First-principles data

Al3Hf2Mn (#166) | r²SCAN | mean atomic volume 17 Å3/atom
wurtzite-kesterite Cu2S4SiZn | r²SCAN+rVV10 | mean atomic volume 18 Å3/atom; vs observed: Cu2S4SiZn (Pmn21): volume = 18.26 Å³/atom (296 K, diffraction)
ErAl2 (Fd-3m) | r²SCAN | mean atomic volume 20 Å3/atom
CaSe2Ti (#166) | r²SCAN | mean atomic volume 22 Å3/atom